Simulation summary

When RuNiGeSi in Pm is calculated with DFT (LDA), the average distance from the Ru site to its 10 nearest neighbors is 2.601 Å.
We ran GFN1-xTB (tight binding) on brookite titania (-3% uniaxial deformation along [010]) and found that its total energy per atom referenced to zero strain is 5.028 meV per atom and its uniaxial stress (tension positive) is -5.502 GPa.
We ran MACE-MPA-0 (machine-learned potential) on AlGaO$_{3}$ in R32 and found that its min. optical phonon freq. at Γ (imag. as negative) is 187.6 cm⁻¹.
We ran GLLB-SC on aragonite CaCO3 in Pnma and found that its average electron effective mass is 1.39 m₀.
When manganese(II) sulfide (MnS) in Cmc2$_{1}$ (+1% [001] uniaxial strain, lateral dimensions fixed) is calculated with DFT-PBEsol, the ⟨d$_{NN}$⟩ is 2.322 Å, the minimum first-shell coordination distance d$_{min}$ of Mn is 2.322 Å and the maximum first-shell Mn–neighbour separation r$_{max}$ is 2.339 Å.
When osmium sesquisilicide (Os$_{2}$Si$_{3}$) in Pbcn (ε$_{biax}$ = +1.5% in the (001) plane) is calculated with PET-MAD-S 1.6 (machine-learned potential), the volume is 14.4 Å^3/atom. When unstrained Os2Si3 (Pbcn) is measured, the volume is 13.74 Å³/atom (diffraction).
We ran DFT-r2SCAN on a two-dimensional structure of ordered GaTe<sub>0.25</sub>Se<sub>0.25</sub>S<sub>0.5</sub> (in-plane ε<sub>xx</sub> = ε<sub>yy</sub> = +1%) and found that its average electron effective mass is 0.21 m₀.
We ran PW91 on B2 MgAg (remark: without LO-TO splitting) and found that its highest phonon wavenumber at q = 0 (without LO–TO splitting) is 193 cm⁻¹.
We ran revPBE+D3(BJ) on barium hexaboride (BaB$_{6}$) in Pm-3m and found that its volume is 10.8 Å^3/atom. Measurements on it find a volume of 11.11 Å³/atom (diffraction).
We ran DFT-PBE on Zr2Mo3C3Sn2 in P3m1 (at 6 GPa) and found that its lattice parameter a is 3.307 Å, its c lattice constant is 18.31 Å, its ρ is 7.121 g/cm^3, its ⟨d$_{NN}$⟩ is 2.266 Å, its minimum first-shell coordination distance d$_{min}$ of Zr is 2.794 Å and its maximum first-shell Zr–neighbour separation r$_{max}$ is 3.307 Å.
When Y$_{2}$Bi$_{2}$NCl in P3m1 is calculated with r²SCAN+rVV10, the volume is 24.5 Å^3/atom.
We ran DFT (LDA) on TiTa in Cmmm (in the TiW lattice) and found that its ⟨d$_{NN}$⟩ is 2.675 Å and its average distance from the Ta site to its 8 nearest neighbors is 2.708 Å.
We ran DFT-PBE on wurtzite silicon carbide (-2% uniaxial deformation along [1-100]) and found that its volume is 10.3 Å^3/atom. Experiment gives unstrained SiC (P63mc) a volume of 10.34 Å³/atom (diffraction).
When CsCl-type cesium iodide is calculated with DFT-PBE, the average ε$_{∞}$ is 3.204. When it is measured, the electronic permittivity is 3 (mid-infrared, as embedding medium).
We ran DFT-PBEsol on BaSrHfTiO$_{6}$ in Pmm2 (remark: doubtful) and found that its harmonic mean of the directional hole effective masses is 1.278 m₀.
When B4Al4N5P3 in Pm is calculated with DFT-PBE, the average DOS within approximately ±0.4 eV of the Fermi level is 0.138 states/eV per atom.
When TaGe$_{2}$Sb in R3m (ε$_{biax}$ = +3% in the (0001) plane) is calculated with DFT-PBE, the volume is 22.4 Å^3/atom.
We ran DFT-PBE on Bi4Ti3O12 in C2/m (+0.8% biaxial strain in the (001) plane) and found that its lattice parameter a is 5.593 Å, its lattice constant b is 5.492 Å, its c lattice constant is 16.89 Å, its ρ is 7.542 g/cm^3, its ⟨d$_{NN}$⟩ is 2.001 Å and its minimum first-shell coordination distance d$_{min}$ of O is 1.787 Å. Experimentally, unstrained Bi4Ti3O12 (phase not stated) has a density of 7.85 g/cm³ (298 K, orthorhombic crystals).
We ran MACE-MPA-0 (machine-learned potential) on Ru$_{4}$Pt$_{2}$NiAl$_{7}$ in P4mm (-1.6% uniaxial deformation along [110]) and found that its volume is 13.5 Å^3/atom.
We ran r²SCAN+D3(BJ) on phosphorus (P) in Cmce (ε$_{biax}$ = +2.4% in the (010) plane) and found that its volume is 20.3 Å^3/atom. As measured, unstrained P (Cmce) has a volume of 19.03 Å³/atom (293 K, diffraction).
When Ba$_{2}$MnCrO$_{6}$ in P4/mmm is calculated with DFT-r2SCAN (remark: not the ground state; doubtful: it includes the strain energy of another functional's geometry), the formation energy from the elements is -2.52 eV atom⁻¹.
When YNiBi in F-43m (in the YPtBi lattice) is calculated with LDA (VWN), the max. atomic spin moment m$_{s}$ is 0.000 μ_B.
We ran rev-vdW-DF2 on H$_{2}$CoO$_{2}$ in P-3m1 and found that its average DOS within approximately ±0.2 eV of the Fermi level is 0.918 states/eV per atom, its spin polarisation in the vicinity of the Fermi level is -99.88 % and its max. atomic spin moment m$_{s}$ is 2.612 μ_B.
When SrC2-II in C2/c (-3% uniaxial strain along [001], other dimensions held) is calculated with PBE0@PBE, the calculated VBM–CBM gap is 4.14 eV.
When AlB$_{2}$P$_{2}$Sb in P3m1 (at p = 5 GPa) is calculated with PET-OMat-S+D3(BJ) (machine-learned potential), the min. optical phonon freq. at Γ (imag. as negative) is 88.93 cm⁻¹.
We ran DFT-PBE on TiSiO4 in Cmmm and found that its formation energy from the elements is -2.74 eV atom⁻¹.
We ran HSEsol on calcite-type ScBO3 in R-3c and found that its calculated VBM–CBM gap is 6.33 eV.
When Fe2CoMn2 in I4mm is calculated with PET-OMat-S (machine-learned potential), the volume is 11.3 Å^3/atom.
We ran DFT-r2SCAN on W$_{2}$MoGeSi$_{5}$ in Cm ((001) biaxial strain, ε$_{∥}$ = +3%, ε$_{⊥}$ = 0) and found that its average DOS within approximately ±0.2 eV of the Fermi level is 0.092 states/eV per atom, its total energy per atom referenced to zero strain is 41.33 meV per atom and its average in-plane normal stress (+ tensile, − compressive) is 14.90 GPa.
When galena (PbS) in Fm-3m (+1.2% uniaxial strain along [001]) is calculated with revPBE (remark: doubtful: the differences between the cells may be largely numerical noise or rounding; without LO-TO splitting), the highest phonon wavenumber at q = 0 (without LO–TO splitting) is 60 cm⁻¹. Experiment gives unstrained PbS (Fm-3m) a highest zone-centre phonon of 65.04 cm⁻¹ (300 K, zone-centre TO phonon).
We ran LAK on L10 PtMn (remark: doubtful: the run may have ended in a false, metastable or unconverged electronic or spin state) and found that its average DOS within approximately ±0.4 eV of the Fermi level is 0.332 states/eV per atom and its max. atomic spin moment m$_{s}$ is 3.944 μ_B. In experiments on it, the ordered moment is 4.3 μB (powder, for Mn, 295 K, neutron diffraction).
We ran PET-OMat-S (machine-learned potential) on CeMgBiSb in P4/nmm and found that its formation energy from the elements is -0.56 eV atom⁻¹.